Simulation summary

When Ca3La3Sn2 [Pmmm] (-4.5% isotropic strain within the (001) plane) is calculated with DFT (PBEsol), the calculated E_gap is 0.0 eV. We ran revPBE+D3(BJ) on a 2D slab of InS (indium monosulfide) and found that its conduction band minimum below the vacuum level is 4.4 eV. When Mg3SbBi [P3m1] (-0.8% biaxial strain in the (0001) plane) is calculated with MACE-MPA-0 (machine-learned potential), the lowest zone-centre optic mode frequency (negative when imaginary) is 56.04 1/cm. When ordered Cd0.5Zn0.5S [Pmc21] is calculated with Stillinger-Weber (force field) (remark: without LO-TO splitting), the highest Γ-point phonon frequency is 453 1/cm. We ran DFT-LDA on Ta2Nb2C3Si [R3m] (ε_[0001] = +0.75%, uniaxial) and found that its DOS within ~0.2 eV of E_F is 0.514 states/eV per atom, its strain energy is 0.580 meV/atom and its applied uniaxial stress (σ > 0 for tension) is 2.161 GPa. When InN (indium nitride) [F-43m] (under 3 GPa) is calculated with DFT (PBE), the a is 5.012 Å, the density is 6.795 g/cm3, the ⟨d_NN⟩ is 2.170 Å and the mean bond length between the In site and its 4 nearest neighbours is 2.170 Å. In experiments on InN (cubic, F-43m) at ambient pressure, the density is 6.97 g/cm³ (X-ray). In experiments on InN (zincblende, F-43m) at ambient pressure, a = 5 Å (298 K). When Mn5NiSnGe [Amm2] is calculated with DFT (PBEsol), the DOS within ~0.2 eV of E_F is 0.864 states/eV per atom, the spin polarisation of the electronic states near the Fermi level is 11.57 % and the largest local magnetic moment (spin contribution) is 1.945 Bohr magnetons. When PtPdTe4 [C2/m] (-0.8% isotropic strain within the (001) plane) is calculated with PET-MAD-S 1.6 (machine-learned potential), the average volume per atom is 26 Å³/atom. When SrInAl2As [P3m1] is calculated with DFT (PBEsol), the calculated E_gap is 0.0 eV. When InSn [P63/mmc] (+0.5% isotropic strain within the (11-20) plane) is calculated with PBE+D3(BJ) (remark: doubtful), the DOS within ~0.2 eV of E_F is 0.556 states/eV per atom and the ⟨v_F⟩ is 10.77 10⁵ m/s. We ran DFT (PBE) on Au4Cu2Pd3Sn3 [P3m1] and found that its average volume per atom is 20 Å³/atom. We ran DFT (PBEsol) on a 2D slab of InGaSSe and found that its conduction band minimum below the vacuum level is 4.3 eV. When ordered Cd0.25Zn0.75O [I-42m] is calculated with TPSS, the average volume per atom is 13 Å³/atom. We ran DFT (PBEsol) on SbGaS2Te [Imm2] and found that its formation energy is -0.2 eV atom⁻¹. When InGaSc2N4 [P3m1] is calculated with DFT (PBEsol), the density is 4.984 g/cm3, the ⟨d_NN⟩ is 2.043 Å, the a is 3.438 Å, the c is 10.75 Å and the mean bond length between the Sc site and its 4 nearest neighbours is 2.077 Å. When CrAsP3 [C2/c] is calculated with DFT (PBE), the average volume per atom is 16 Å³/atom. When Mg2Co3Cu3C2 [P-4m2] is calculated with LAK (remark: doubtful: it includes the strain energy of another functional's geometry), the formation energy is 0.3 eV atom⁻¹. We ran DFT (PBEsol) on tetragonal copper(I) sulfide (ε_[110] = -1%, uniaxial) (remark: without LO-TO splitting) and found that its highest Γ-point phonon frequency is 342 1/cm. When a 2D slab of In3GaSe3S (biaxially strained in plane by +1.5%) is calculated with DFT-LDA, the CBM effective mass is 0.18 m0. When ordered Si0.5Sn0.5 [C2/c] is calculated with MACE-MPA-0 (machine-learned potential), the lowest zone-centre optic mode frequency (negative when imaginary) is 61.21 1/cm. When WS3 (tungsten trisulfide) [Pm-3m] (-1.2% isotropic strain within the (111) plane) is calculated with PET-OMAD-S (machine-learned potential), the lowest zone-centre optic mode frequency (negative when imaginary) is 44.57 1/cm. We ran DFT (PBEsol) on MgRuSn4 [I4/mcm] and found that its average volume per atom is 22 Å³/atom. When it is measured, the volume is 21.21 Å³/atom (diffraction). We ran MACE-MPA-0 (machine-learned potential) on wurtzite mercury telluride (with the lattice vectors of CdTe) and found that its bulk modulus K is 36 GPa. When unstrained HgTe (zincblende, F-43m) is measured, the bulk modulus is 43 GPa. When ZrO2 [Pca21] (+2.4% uniaxial strain along [100]) is calculated with rigid-ion Morse (force field), the strain energy is 8.262 meV/atom and the applied uniaxial stress (σ > 0 for tension) is 9.508 GPa. When LaHg3 [Pm-3m] is calculated with r2SCAN meta-GGA, the DOS within ~0.2 eV of E_F is 1.046 states/eV per atom and the ⟨v_F⟩ is 4.253 10⁵ m/s. We ran revPBE on delta-AuSn [P63/mmc] and found that its DOS within ~0.2 eV of E_F is 0.327 states/eV per atom and its ⟨v_F⟩ is 11.54 10⁵ m/s. When fcc platinum is calculated with PW91, the DOS within ~0.2 eV of E_F is 1.899 states/eV per atom and the ⟨v_F⟩ is 3.988 10⁵ m/s. When Sr2ZrRuO6 [P4/mmm] is calculated with r2SCAN meta-GGA, the DOS within ~0.2 eV of E_F is 0.210 states/eV per atom, the spin polarisation of the electronic states near the Fermi level is -85.11 % and the largest local magnetic moment (spin contribution) is 1.573 Bohr magnetons. When VCo3N [Pm-3m] is calculated with DFT (PBE), the density is 7.612 g/cm3, the ⟨d_NN⟩ is 2.030 Å, the a is 3.750 Å and the mean bond length between the Co site and its 2 nearest neighbours is 1.875 Å. We ran r2SCAN meta-GGA on NiPtTe2 [P-3m1] (with the lattice vectors of PdPtTe2) and found that its calculated E_gap is 0.0 eV. When Co2Ni2Cu [R-3m] (-3% isotropic strain within the (0001) plane) is calculated with DFT (PBEsol), the ε_zz (z normal to the (0001) plane) is 1.736 %. When MgCuPI [P4/mmm] is calculated with PBE+D3, the average volume per atom is 21 Å³/atom.